Calculated properties

Task: estimate the DFT-PBEsol result for ZnGa2Se3Te [C2].
Answer: formation energy -0.5 eV per atom

Q: What does r2SCAN+SOC give for zirconium dodecaboride [Fm-3m]?
A: The volume is 8 Å³ per atom.
Experimentally, it has a volume of 7.81 Å³/atom (140 K, diffraction).

Q: What does vdW-DF-C09 give for a (100) slab of GeOSc [P4/nmm] (5.5 Å slab) (remark: doubtful: it includes the strain energy of another functional's geometry)?
A: The surface energy is 1.4 J/m².

Task: estimate the mBEEF result for AuCuPd5Sn [Amm2] (remark: doubtful: it includes the strain energy of another functional's geometry).
Answer: energy of mixing from Cu6AuSn and Pd6AuSn in the P-6m2 structure -55.21 meV/atom

Task: estimate the DFT-PBEsol result for Li2BaGeO4 [I-42m].
Answer: bulk modulus 83 GPa

Q: What does MACE-MPA-0 (machine-learned potential) give for ordered OsAl0.5In0.5O4 [P-1]?
A: The transverse speed of sound in a polycrystal is 3.096 km/s and the elastic Debye temperature is 462.3 K.

Task: estimate the MACE-MPA-0+D3(BJ) (machine-learned potential) result for Mg incorporated on the Li sublattice (site 2 of 2) in hexagonal lithium peroxide (substituted fraction x = 1/16).
Answer: substitution energy -0.9 eV

Task: estimate the DFT-PBEsol result for a neutral Si vacancy (next to 3 Rh, 1 Si and 5 Y) in Y2RhSi2 [C2/m] (30-atom cell).
Answer: density of states within about 0.4 eV of the Fermi level 0.622 states/eV per atom

Q: What does DFT-HSE06 give for a (10-10) slab of Pb3S2Se4Sn3 [P-3m1] (3.6 Å slab)?
A: The calculated smallest direct gap is 1.466 eV.

Q: What does DFT-HSE06 give for Cd incorporated on the Au sublattice (11-fold site) in Au2Sn2Zn3 [P63/mmc] (substituted fraction x = 1/12) (remark: doubtful)?
A: The substitution energy is 1.1 eV.

Task: estimate the DFT-r2SCAN result for Al substituting for Zn in HZnOF [Pnma] (1 in 8).
Answer: lattice constant a 10.36 Å, lattice constant b 3.137 Å, lattice constant c 4.682 Å and mean distance from the doped site to its 6 nearest neighbours 1.875 Å

Task: estimate the DFT-r2SCAN result for a (11-20)-oriented film of Mg3Pd (~12 Å thick, outermost Mg replaced by Au).
Answer: calculated band gap 0.0 eV

Q: What does DFT-r2SCAN give for the (010) surface of TiFeSi [Pnma] (3.9 Å film)?
A: The work function is 4.4 eV.

Task: estimate the DFT-PBEsol result for the neutral B interstitial in CuGa4Ir3Sr2 [P-4m2] (simulation box of 30 atoms).
Answer: density of states within about 0.4 eV of the Fermi level 0.471 states/eV per atom

Task: estimate the DFT-PBEsol result for In2Al3P3S3 [Pmm2].
Answer: bulk modulus 47 GPa

Q: What does DFT-r2SCAN give for SnTi3 [Cmcm]?
A: The density of states within about 0.4 eV of the Fermi level is 1.029 states/eV per atom.

Q: What does HSEsol give for Mn incorporated on the Cr sublattice in CrInPt6 [P4/mmm] (substituted fraction x = 1/4)?
A: The density of states within about 0.4 eV of the Fermi level is 0.545 states/eV per atom, the spin polarisation near the Fermi level is 14.82 %, the net spin moment of the cell is 17.46 μB and the largest spin moment on one atom is 4.353 μB.

Task: estimate the DFT-HSE06 result for a (10-10) slab of BiF6Mo [R-3] (4.9 Å slab) (remark: doubtful: it includes the strain energy of another functional's geometry).
Answer: surface energy 0.3 J/m²

Q: What does BLYP give for a (100) slab of As2CuYb [P4/nmm] (9.7 Å slab) (remark: 4f levels left out)?
A: The calculated band gap is 0.0 eV.

Task: estimate the DFT-PBEsol result for a (110) slab of La4Pd2Sn5 [C2/m] (8.6 Å slab).
Answer: density of states within about 0.2 eV of the Fermi level 0.682 states/eV per atom

Task: estimate the DFT-PBEsol result for GaLuSeTe3Zn [P1].
Answer: calculated band gap 0.6 eV

Q: What does DFT-r2SCAN give for Ag8MgSn2 [C2/m]?
A: The formation energy is 0.0 eV per atom.

Task: estimate the DFT-HSE06 result for S incorporated on the Se sublattice (3-fold site) in AgISe3 [Pmna] (substituted fraction x = 1/24).
Answer: calculated widest gap near the Fermi level 2.503 eV and calculated gap between filled and empty levels 2.503 eV

Task: estimate the DFT-r2SCAN result for Ag7Sn3 [C2/m].
Answer: volume 19 Å³ per atom